According to PBE, TiNi2Al (Fm-3m, cubic) has an elastic constant C44 of 96.58 GPa, a Poisson's ratio (Hill average) of 0.326, a longitudinal speed of sound in a polycrystal of 6.359 km/s, a transverse speed of sound in a polycrystal of 3.235 km/s and an elastic Debye temperature of 461.1 K. Experiment gives it a Debye temperature of 411 K (Heusler). At the PET-MAD-S 1.6 (machine-learned potential) level, InN (F-43m, cubic) (-1.6% biaxial strain in the (001) plane) shows a volume of 15.4 Å³ per atom. In experiments on unstrained InN (P63mc), the volume is 15.39 Å³/atom (diffraction). According to PBE, NiAgAl3 (P3m1, trigonal) (+1.2% biaxial strain in the (0001) plane) has a density of states within about 0.4 eV of the Fermi level of 0.236 states/eV per atom, an energy relative to the unstrained cell of 3.248 meV/atom and a mean in-plane stress, positive in tension of 2.787 GPa. According to revPBE, AuScO2 (P63/mmc, hexagonal) has a calculated smallest direct gap of 2.329 eV. According to SevenNet-0 (machine-learned potential), Zr4GaAlC2 (P-6m2) has a volume of 17.5 Å³ per atom. At the PBE+D3(BJ) level, CuTe2Br (P21/c, monoclinic) (remark: doubtful) shows a mean electron mass of 0.75 electron masses. According to GFN1-xTB (tight binding), ordered Si0.5Ge0.5 (P3m1, trigonal) has a bulk modulus of 78 GPa. At the PBEsol level, BaAuInAs2 (P3m1, trigonal) (-3% uniaxial strain along [0001]) shows a mean transverse strain of 0.530 %. According to r2SCAN, CsCl-type NiAl has a density of 6.070 g/cm³, a mean distance to the nearest neighbour of 2.478 Å, a lattice constant a of 2.862 Å and a mean distance from the Ni site to its 8 nearest neighbours of 2.478 Å. Experimentally, NiAl (Pm-3m) has a density of 5.9 g/cm³ (B2) and a = 2.88 Å. According to MACE-MPA-0 (machine-learned potential), BaSr2Co3O6 (C2, monoclinic) has a volume of 16.1 Å³ per atom. According to GW (G0W0@PBE), LaAl3O6 (R3, rhombohedral) has a calculated smallest direct gap of 6.592 eV. At the SevenNet-0 (machine-learned potential) level, RbKDy2S4 (C2/m) (-2% biaxial strain in the (001) plane) shows a volume of 26.3 Å³ per atom. According to SevenNet-0 (machine-learned potential), MnFe2Ni9 (P-3m1, trigonal) (+1.5% biaxial strain in the (0001) plane, other dimensions held) has an energy relative to the unstrained cell of 6.541 meV/atom and a mean in-plane stress, positive in tension of 6.042 GPa. At the RPBE level, SnSi2O6 (C2, monoclinic) shows a mean electron mass of 0.70 electron masses. According to LDA, NaAgClI (R3m, rhombohedral) (at 2 GPa) has a calculated smallest direct gap of 1.728 eV. According to HSE06@PBE, a 2D sheet of W3SSe5 (remark: doubtful) has an ionization potential of 5.26 eV. At the MACE-MPA-0 (machine-learned potential) level, fluorite-type CoSi2 (+1% biaxial strain in the (001) plane) shows a volume of 13.0 Å³ per atom. In the lab, unstrained CoSi2 (Fm-3m) shows a volume of 12.87 Å³/atom (diffraction). According to PBE+D3, ordered CuIn0.5Ga0.5O2 (P-3m1, trigonal) (+2% biaxial strain in the (10-10) plane) has a calculated band gap of 0.16 eV. At the PBE+D3(BJ) level, PbHgO2 (Pmma) (remark: doubtful) shows a lattice constant c of 5.324 Å and a mean distance from the Hg site to its 5 nearest neighbours of 2.507 Å. According to PBE+U, Ca3MnO4F (Cc, monoclinic) has a volume of 13.1 Å³ per atom. At the PET-OMat-S (machine-learned potential) level, Ag3ClBr2 (P-6m2, hexagonal) (remark: without LO-TO splitting) shows a top optical phonon of 150 cm⁻¹. At the PBEsol level, Ba2AlSbO6 (P4/mmm, tetragonal) shows an energy of formation of -2.50 eV per atom. At the PBE level, RbAu3O2 (P-3m1) shows a mean electron mass of 1.29 electron masses. According to rev-vdW-DF2, hP12-WB2 (P63/mmc, hexagonal) (-2.4% biaxial strain in the (10-10) plane, other dimensions held) has a density of states within about 0.4 eV of the Fermi level of 0.252 states/eV per atom.